AlCuO2 [#99] was studied in r²SCAN (remark: doubtful: it includes the strain energy of another functional's geometry), where its E_f equals -1.44 eV atom⁻¹. Within MACE-MPA-0 (machine-learned potential), Pb3HfZr2O9 [Cmmm] is found to have an average volume per atom of 14.8 Å^3/atom. Within r²SCAN, CRe2SiY [#63] (uniaxial [001] strain of +1%) is found to have an electronic density of states near the Fermi level (within about 0.2 eV) of 0.441 states/eV per atom, a strain energy per atom of 1.141 meV/atom and a σ (uniaxial, tension positive) of 2.258 GPa. In2AsSb [P3m1] (+1% biaxial strain in the (0001) plane) was studied in SevenNet-l3i5 (machine-learned potential) (remark: without LO-TO splitting), where its highest phonon wavenumber at q = 0 (without LO–TO splitting) equals 196 cm⁻¹. BaO6PbSn2 [#123] was studied in MACE-MPA-0 (machine-learned potential) (remark: without LO-TO splitting), where its highest phonon wavenumber at q = 0 (without LO–TO splitting) equals 664 cm⁻¹. Within PBEsol, O5V2 [#139] (under 12 GPa) is found to have an average volume per atom of 14.0 Å^3/atom. As measured, O5V2 (Pmmn) at ambient pressure has a volume of 12.65 Å³/atom (diffraction). Within PBEsol, Ca2BiNbO6 [Pmm2] is found to have a density of 4.861 g cm⁻³, a mean nearest-neighbour distance of 2.043 angstrom, a unit-cell edge length a of 3.868 angstrom, a b-axis length of 7.771 angstrom, a c of 5.433 angstrom and a mean bond length between the Ca site and its 8 nearest neighbours of 2.697 angstrom. HgO4Zn3 [#156] was studied in PBE, where its E_f equals -1.08 eV atom⁻¹.